Within r²SCAN+SOC, Mo2SrBaO8 [Pm] (+1.6% (100) biaxial strain) is found to have an average volume per atom of 16.6 A^3/atom.
Within r2SCAN, NaGaIn2F6 [R-3m] is found to have an average volume per atom of 14.8 A^3/atom.
Within TM, VAlNaO4 [I-4] is found to have an average volume per atom of 14.2 A^3/atom.
Within HSE12s, Pt2Mo-type VNi2 [Immm] (-0.8% biaxial strain in the (010) plane) is found to have an average volume per atom of 10.8 A^3/atom. Experimentally, unstrained VNi2 (Immm) has a volume of 11.57 Å³/atom (diffraction).
Within r²SCAN+rVV10, B4N2AsP [Pm] (1.5 GPa) is found to have an average volume per atom of 9.0 A^3/atom.
barium hexafluoropalladate [Fm-3m] was studied in r2SCAN, where its average volume per atom equals 22.3 A^3/atom.
Within r²SCAN+rVV10, MoZnAl2 [I-4m2] is found to have an average volume per atom of 14.4 A^3/atom.
Within HSE06, InY2CaN [P4/mmm] is found to have an average volume per atom of 22.6 A^3/atom.
Within HSE06+D3, ordered GaTe0.5S0.5 [P63mc] is found to have an average volume per atom of 26.7 A^3/atom.
Within AM05, Ni3PdCo2As3 [Amm2] is found to have an average volume per atom of 12.2 A^3/atom.
β-hafnium molybdate (uniaxial [100] strain of -3%) was studied in r2SCAN, where its average volume per atom equals 12.9 A^3/atom.
chalcopyrite zinc germanium arsenide (uniaxial [100] strain of -1%) was studied in SevenNet-0 (machine-learned potential), where its average volume per atom equals 23.5 A^3/atom. Experimentally, unstrained ZnGeAs2 (I-42d) has a volume of 22.40 Å³/atom (diffraction).
WAlLaO6 [P312] was studied in r2SCAN, where its average volume per atom equals 12.8 A^3/atom.
Within HSE06, YCa2Se3 [C2/m] is found to have an average volume per atom of 25.0 A^3/atom.
SnPd5 [C2/m] was studied in PET-MAD-S 1.6 (machine-learned potential), where its average volume per atom equals 15.7 A^3/atom.
Within r2SCAN, Pd5Ti3 [P4/mmm] (+1.5% (001) biaxial strain) is found to have an average volume per atom of 15.6 A^3/atom.
ScInNa2S4 [P-3m1] was studied in r²SCAN-L, where its average volume per atom equals 20.6 A^3/atom.
BiLiRb2 [Cmcm] (+2% (001) biaxial strain) was studied in LDA, where its average volume per atom equals 38.6 A^3/atom.
SnLi2MgTe4 [I-4] (1 GPa) was studied in PBEsol, where its average volume per atom equals 31.0 A^3/atom.
Within r²SCAN+D3(BJ)-ATM, HgRbCsGeSe4 [I222] is found to have an average volume per atom of 31.0 A^3/atom.
CdZn3Mg2S2Se4 [P1] (-1.5% (100) biaxial strain) was studied in PBEsol, where its average volume per atom equals 22.9 A^3/atom.
Sc2PdCuAl4 [Amm2] was studied in r²SCAN+SOC, where its average volume per atom equals 16.7 A^3/atom.
Zr6ScGa2N3 [C2/m] was studied in HSE06, where its average volume per atom equals 16.7 A^3/atom.
Nb3CrC4 [Pm-3m] was studied in r2SCAN, where its average volume per atom equals 10.9 A^3/atom.
In4BNP4 [Cm] was studied in PET-OMAD-S (machine-learned potential), where its average volume per atom equals 19.9 A^3/atom.
GaInCu2SeTe3 [P1] (6 GPa) was studied in HSE06, where its average volume per atom equals 25.2 A^3/atom.
Within PBEsol, Ga2AgAsSe2 [I-4m2] is found to have an average volume per atom of 23.8 A^3/atom.
Ag3Co2 [R-3m] was studied in r²SCAN+rVV10, where its average volume per atom equals 14.7 A^3/atom.
MgBaPH [P63mc] (-2% (0001) biaxial strain) was studied in r²SCAN+D3(BJ), where its average volume per atom equals 22.1 A^3/atom.
LuRuZn2 [I4/mmm] was studied in r2SCAN, where its average volume per atom equals 16.0 A^3/atom.
pyrite-type silicon dioxide [Pa-3] was studied in PET-OMAD-S (machine-learned potential), where its average volume per atom equals 7.4 A^3/atom. As measured, SiO2 (P3221) has a volume of 13.03 Å³/atom (diffraction).
SnInAgHf [Pmmm] was studied in PET-OMAD-S (machine-learned potential), where its average volume per atom equals 20.2 A^3/atom.